First-principles data

[r²SCAN] PbSnSeTe (Pmm2), Bi substituting for Te (next to 4 Pb and 2 Sn), 1 in 8: lattice parameter a = 4.413 Å, lattice constant b = 6.261 Å, lattice parameter c = 9.103 Å, mean distance between the dopant and its 6 nearest neighbours = 3.189 Å, per-atom volume change ΔV/V_0 = 0.148 %
[r²SCAN] MgCuSb (Pnma, orthorhombic), Bi at the Sb position (Bi_Sb), substitution level 1/16: lattice parameter a = 7.338 Å, lattice constant b = 4.275 Å, lattice parameter c = 7.506 Å, mean distance between the dopant and its 9 nearest neighbours = 2.933 Å, per-atom volume change ΔV/V_0 = 0.476 %
[GGA-PBEsol] LaZnGa3 (P21/m): lattice parameter a = 5.667 Å, lattice constant b = 5.959 Å, lattice parameter c = 5.695 Å, density = 7.141 g/cc, nearest-neighbor distance averaged over all atoms = 2.637 Å, conventional-cell β = 91.10 deg
[r²SCAN] ScIrAu2 (P4/mmm, tetragonal), Ti at the Sc position (Ti_Sc), substitution level 1/8: lattice parameter a = 3.981 Å, lattice parameter c = 4.174 Å, mean distance between the dopant and its 12 nearest neighbours = 2.827 Å, per-atom volume change ΔV/V_0 = -0.378 %
[r²SCAN] Cd4HgZnSe6 (P3m1, trigonal), Cu at the Cd position (Cu_Cd) (site 3 of 4), substitution level 1/16: lattice parameter a = 4.253 Å, lattice parameter c = 21.08 Å, mean distance between the dopant and its 4 nearest neighbours = 2.427 Å, per-atom volume change ΔV/V_0 = -1.549 %
[r2SCAN+D3(BJ)] Nb2WS5Se (Cm, monoclinic): lattice parameter a = 5.731 Å, lattice constant b = 9.901 Å, lattice parameter c = 6.406 Å, density = 5.818 g/cc, nearest-neighbor distance averaged over all atoms = 2.437 Å, conventional-cell β = 107.0 deg
[r²SCAN] clinopyroxene MgGeO3 (C2/c): lattice parameter a = 9.603 Å, lattice constant b = 8.931 Å, lattice parameter c = 5.163 Å, conventional-cell β = 100.8 deg [measured: a = 9.59, b = 8.923, c = 5.155 Å (high clinopyroxene, 40 K, X-ray powder diffraction, on the paper's own axes)]
[r²SCAN] WN2 (Fd-3m, cubic), Nb at the W position (Nb_W), substitution level 1/8: lattice parameter a = 8.550 Å, mean distance between the dopant and its 4 nearest neighbours = 1.918 Å, per-atom volume change ΔV/V_0 = 1.641 %
[GGA-PBEsol] Co3Pd5Ni2 (P3m1, trigonal), Rh at the Co position (Rh_Co) (site 2 of 3), doped with 16.7% rhodium: lattice parameter a = 2.655 Å, lattice parameter c = 21.13 Å, mean distance between the dopant and its 12 nearest neighbours = 2.653 Å, per-atom volume change ΔV/V_0 = 1.232 %
[r2SCAN+D3(BJ)] ZrSnS3Se (Cm, monoclinic): lattice parameter a = 13.46 Å, lattice constant b = 3.696 Å, lattice parameter c = 6.490 Å
[GGA-PBEsol] BaSn2F5I (Pmma, orthorhombic): lattice parameter a = 9.239 Å, lattice constant b = 4.216 Å, lattice parameter c = 9.095 Å
[r²SCAN] Hf2Ta2WC5 (R-3m, rhombohedral), Mo at the W position (Mo_W), substitution level 1/4: lattice parameter a = 3.193 Å, lattice parameter c = 38.92 Å, mean distance between the dopant and its 6 nearest neighbours = 2.231 Å, per-atom volume change ΔV/V_0 = 0.034 %
[GGA-PBEsol] Mg2Si (Fm-3m, cubic), Se at the Mg position (Se_Mg), substitution level 1/16: lattice parameter a = 6.344 Å, mean distance between the dopant and its 4 nearest neighbours = 2.702 Å, per-atom volume change ΔV/V_0 = 1.072 %
[r²SCAN] LaPt2B (P3_212, trigonal): lattice parameter a = 5.552 Å, lattice parameter c = 7.983 Å
[r2SCAN+D3(BJ)] NbCoTe2 (Cmce, orthorhombic): lattice parameter a = 7.689 Å, lattice constant b = 14.59 Å, lattice parameter c = 6.304 Å, density = 7.647 g/cc, nearest-neighbor distance averaged over all atoms = 2.535 Å, average interlayer spacing = 7.294 Å [measured: a = 7.84, b = 14.431, c = 6.237 Å (diffraction, on the paper's own axes)]
[HSE] ordered Ba0.5Sr0.5Al2O4 (P-31m, trigonal): lattice parameter a = 5.266 Å, lattice parameter c = 7.924 Å
[r²SCAN] Pt5P2 (C2/c, monoclinic): lattice parameter a = 10.87 Å, lattice constant b = 5.410 Å, lattice parameter c = 7.465 Å, density = 15.92 g/cc, nearest-neighbor distance averaged over all atoms = 2.316 Å, conventional-cell β = 99.61 deg
[r²SCAN] NbWV2O8 (Cm, monoclinic), F at the O position (F_O) (site 4 of 8), substitution level 1/24: lattice parameter a = 12.52 Å, lattice constant b = 3.867 Å, lattice parameter c = 6.632 Å, mean distance between the dopant and its 4 nearest neighbours = 2.188 Å, per-atom volume change ΔV/V_0 = 1.160 %
[r²SCAN] Sc5Sb3S (P63/mcm): lattice parameter a = 8.456 Å, lattice parameter c = 6.188 Å
[r²SCAN] Co2AlSi2 (P-3m1, trigonal), Sc at the Al position (Sc_Al), substitution level 1/9: lattice parameter a = 3.918 Å, lattice parameter c = 4.588 Å, mean distance between the dopant and its 6 nearest neighbours = 2.442 Å, per-atom volume change ΔV/V_0 = 1.359 %
[r²SCAN] Hf6Zn7 (R-3m): lattice parameter a = 5.199 Å, lattice parameter c = 28.68 Å, density = 11.35 g/cc, nearest-neighbor distance averaged over all atoms = 2.709 Å, separation of the closest pair of atoms = 2.559 Å
[r²SCAN] Pb2ZnSnTe4 (P4/mmm, tetragonal): lattice parameter a = 4.503 Å, lattice parameter c = 12.54 Å, density = 7.245 g/cc, nearest-neighbor distance averaged over all atoms = 3.028 Å, mean bond length at the Zn site for 6-fold coordination = 3.089 Å
[HSE] MnC4N6 (P42/mnm), B substituting for C, 12.5% B (remark: not the ground state): lattice parameter a = 7.114 Å, lattice parameter c = 7.303 Å, mean distance between the dopant and its 2 nearest neighbours = 1.328 Å, per-atom volume change ΔV/V_0 = -3.075 %
[r²SCAN] VMo4Ge3 (C2/c, monoclinic): lattice parameter a = 10.96 Å, lattice constant b = 9.815 Å, lattice parameter c = 4.882 Å